DFT results

| crystal | space group | functional | result | measured |
|---|---|---|---|---|
| C24H26N4O14Zn | P-1 | r2SCAN+rVV10 | hole effective mass at 4° from the b axis 40 m₀ | - |
| tetragonal double perovskite Cs2AgAuCl6 | - | r2SCAN+rVV10 shifted to the HSE06 gap | n(E ⊥ c) at 589 nm 1.39; real part of the refractive index for E ∥ c at 589 nm 2.10 | - |
| V5O4(BO3)2 | P21212 | r2SCAN+U shifted to the HSE06 gap | RI (long-wavelength limit) 2.14; electronic dielectric constant 4.59; real refractive index (589 nm) 1.96; birefringence Δn at long wavelengths 0.080; 589 nm birefringence 0.999; direct absorption onset at α = 1 μm⁻¹ 1.71 eV | - |
| ScHf2Rh2 | Cmcm | DFT (r2SCAN) | absorption cross section per particle volume (C_abs/V) for a small sphere immersed in water, 400 to 700 nm 19 μm²/μm³; absorption cross section per particle volume (C_abs/V) for a small sphere immersed in water, 700 to 1350 nm 5.2 μm²/μm³ | - |
| Mg5Pd4Au | P4/mmm | DFT (r2SCAN) | ΔH_f -0.70 eV atom⁻¹ | - |
| beta-HgI2 | - | hybrid DFT (HSE06) | computed VBM–CBM gap 2.71 eV | band gap 2.39 eV (β) |
| Tb2Ni2Sn | Immm | DFT (r2SCAN) | optical reflectivity R at 450 nm 49 %; optical reflectivity R at 550 nm 54 %; optical reflectivity R at 633 nm 55 %; optical reflectivity R at 650 nm 55 % | - |
| Mg2MnMoO6 | P1 | r2SCAN+U | site-averaged Mn spin moment (incl. induced contributions) 4 μ_B; site-averaged Mo spin moment (incl. induced contributions) 1 μ_B | - |
| CsBe4(BO3)3 | Pnma | DFT (r2SCAN) | computed smallest valence-to-conduction band separation at the same k-point 6.09 eV | - |
| AgHfCl6 | C2/m | r2SCAN+rVV10 | ΔH_f -1.51 eV atom⁻¹ | - |
| MgCu5Zn4 | P4/mmm | DFT (r2SCAN) | energy width ΔE of the hyperbolic window 0.00 eV; average interband dielectric loss factor ε″ over the 800–2500 nm band 11 | - |
| Sc4GaS2 | Cmcm | DFT (r2SCAN) | shortest Sc–S distance 2.52 Å; shortest Sc–Ga distance 2.77 Å | - |
| RbCu3O2 | P-3m1 | DFT (r2SCAN) | occupation n_4p per Rb atom 6.0; VBM-referenced center of mass of the occupied Rb 4p partial DOS -11.44 eV; occupation n_3d per Cu atom 9.6; VBM-referenced center of mass of the occupied Cu 3d partial DOS -2.39 eV; occupation n_2p per O atom 5.1; VBM-referenced center of mass of the occupied O 2p partial DOS -4.82 eV | - |
| Rb2NiPu3O12 | P-1 | r2SCAN+U | main component V_zz of the EFG tensor at Rb -0.43 ×10²¹ V/m²; η_Q(Rb) 0.98; magnitude of the Rb quadrupole coupling constant 1.39 MHz; highest zero-field quadrupole resonance frequency of the Rb nuclei 0.796 MHz; main component V_zz of the EFG tensor at Ni -0.85 ×10²¹ V/m²; η_Q(Ni) 0.68 | - |
| Ta5Rh4Pd | P4/mmm | DFT (r2SCAN) | average Bader charge of Ta 1.05 e; average Bader charge of Rh -1.07 e; average Bader charge of Pd -0.94 e | - |
| Sr3Ca5Mn3Fe5O24 | P1 | hybrid DFT (HSE06) | computed single-spin-channel band gap 2.07 eV | - |
| FeTaO4 | P2/c | r2SCAN+U | mean Fe Bader volume 7.6 Å³; mean Ta Bader volume 9.1 Å³; mean O Bader volume 12.2 Å³ | - |
| hexagonal LaCl3 | P63/m | r2SCAN+rVV10 | magnitude of the Cl quadrupole coupling constant 7.69 MHz; highest zero-field quadrupole resonance frequency of the Cl nuclei 4.01 MHz | quadrupole coupling 7.91 MHz (for Cl, for ³⁵Cl, at about 293 K, by solid-state NMR, on a powder) |
| LaPd2Cu3 | P6/mmm | DFT (r2SCAN) | absorption cross section per particle volume (C_abs/V) for a small sphere immersed in water, 400 to 700 nm 18 μm²/μm³; absorption cross section per particle volume (C_abs/V) for a small sphere immersed in water, 700 to 1350 nm 5.2 μm²/μm³ | - |
| Ag3MnBr2F6 | C2/m | r2SCAN+U | local magnetic moment on Mn 2.52 μ_B; local magnetic moment on Br -0.11 μ_B | - |
| LiAgI2 | P3m1 | r2SCAN+rVV10 | mean Li Bader volume 4.1 Å³; mean Ag Bader volume 25.1 Å³; mean I Bader volume 51.4 Å³ | - |
| Ca2SnS | R-3m | r2SCAN+rVV10 | real part of the dielectric constant at a wavelength of 633 nm -0.29; absorptive part ε_2 of the complex permittivity for 633 nm light 5.7 | - |
| RbPdIO6 | P312 | DFT (r2SCAN) | distance to the convex hull 0.0 meV per atom; cohesive energy per atom 3.30 eV atom⁻¹; theoretical density 4.66 g/cm3; ΔH_f (incl. SOC) -0.718 eV atom⁻¹ | - |
| K5Pa3Se8 | R-3m | r2SCAN+rVV10 | theoretical density 5.15 g/cm3 | - |
| Zr3Ni3Bi4 | I-43d | DFT (r2SCAN) | elastic modulus c11 199 GPa; elastic modulus c12 71.0 GPa; elastic modulus c44 51.2 GPa | - |
| Mn3VS6 | R3 | DFT (r2SCAN) | relative change in magnetic moment per unit volumetric strain, (dM/M)/(dV/V) 0.47; modulus of hydrostatic compression 89.9 GPa | - |
| Cs3NaU3Se8 | R-3m | r2SCAN+rVV10 | effective density of states in the valence band at room temperature 3.8e+20 cm⁻³; separation of the two highest valence bands in the VBM spin channel 0.00 eV; magnitude of the VBM offset between spin channels 1.02 eV | - |
| MnTi6S12 | C2/m | DFT (r2SCAN) | mean Mn Bader volume 10.9 Å³; mean Ti Bader volume 8.9 Å³; mean S Bader volume 24.9 Å³ | - |
| RhIr2Pt | Pmm2 | DFT (r2SCAN) | mean Rh Bader volume 13.2 Å³; mean Ir Bader volume 14.5 Å³; mean Pt Bader volume 15.1 Å³ | - |
| BaCuSb | I4_1md | r2SCAN+rVV10 shifted to the HSE06 gap | computed absorption onset energy minus bandgap 0.19 eV; direct absorption onset at α = 10 μm⁻¹ 1.66 eV; absorption coefficient at 589 nm from direct transitions 36 per μm; photovoltaic efficiency limit of a 0.5 μm film from direct optical transitions 21.8 % | - |
| ScNbSi | I4/mmm | DFT (r2SCAN) | occupation n_3d per Sc atom 1.8; centroid of the occupied Sc 3d PDOS (E_F = 0) -1.58 eV; occupation n_4d per Nb atom 4.3; centroid of the occupied Nb 4d PDOS (E_F = 0) -2.12 eV; occupation n_3p per Si atom 3.2; centroid of the occupied Si 3p PDOS (E_F = 0) -2.65 eV | - |
| Nb14RhSn | Cmmm | DFT (r2SCAN) | imaginary part of the interband dielectric function at 3 eV 18; imaginary part of the interband dielectric function at 5 eV 15 | - |